First-principles data

[vdW-DF2] alpha-strontium phosphate: formation energy = -3.08 eV per atom [experiment: formation enthalpy -980 kcal/mol (298 K)]
[vdW-DF-cx] Zn2MoO7Se [No. 4]: formation energy = -1.52 eV per atom
[PBE0] CASN [No. 9]: computed least direct gap = 5.51 eV [experiment: CaAlSiN3 (alloy, Cmc21): band gap 5.0 eV]
[vdW-DF2] triiron silicide [No. 225]: lattice constant a = 5.710 Å [experiment: a = 5.64 Å]
[rev-vdW-DF2] cadmium silicon phosphide chalcopyrite: formation energy = -0.21 eV per atom [experiment: formation enthalpy -108.8 kJ/mol]
[DFT-HSE06] tellurantimony (antimony telluride), on the r2SCAN+rVV10 structure: computed band gap = 0.43 eV [experiment: band gap 0.3 eV (tetradymite, 298 K)]
[PBE+D3] 1T-zirconium disulfide [No. 164]: static dielectric constant = 36.5 [experiment: static permittivity 34.5 (in the basal plane, infrared reflectivity)]
[DFT-PBEsol] C15 Cr2Zr: bulk modulus = 194 GPa [experiment: bulk modulus 162 GPa (C15)]
[MS2] full-Heusler GaNbNi2: lattice constant a = 5.919 Å [experiment: a = 5.956 Å (experimental value quoted from Waki et al.)]
[LAK] Pb3Sc5 [No. 193]: formation energy = -0.43 eV per atom [experiment: formation enthalpy -490 kJ/mol (give or take 0.03, by direct synthesis calorimetry)]
[PBE0] Li3BO3 [P21/c]: electronic permittivity = 2.48
[vdW-DF-cx] lithium hydroxide [No. 129]: volume = 9.2 Å³ per atom [experiment: volume 9.08 Å³/atom (diffraction)]
[r2SCAN+D4] orthorhombic copper germanate: lattice constant a = 8.315 Å, lattice constant b = 2.946 Å, lattice constant c = 4.819 Å [experiment: a = 8.5, b = 2.93, c = 4.8 Å (diffraction, on the paper's own axes)]
[BLYP] hcp technetium: volume = 15.1 Å³ per atom [experiment: volume 14.30 Å³/atom (diffraction)]
[r2SCAN+rVV10] rock-salt lithium hydride: highest phonon at Γ with LO-TO splitting = 1129 cm⁻¹, LO phonon at Γ = 1129 cm⁻¹ [experiment: zone-centre LO phonon 1129 cm⁻¹ (6Li isotope, infrared reflectivity)]
[RPBE] EuKGeS4 [No. 4]: formation energy = -1.07 eV per atom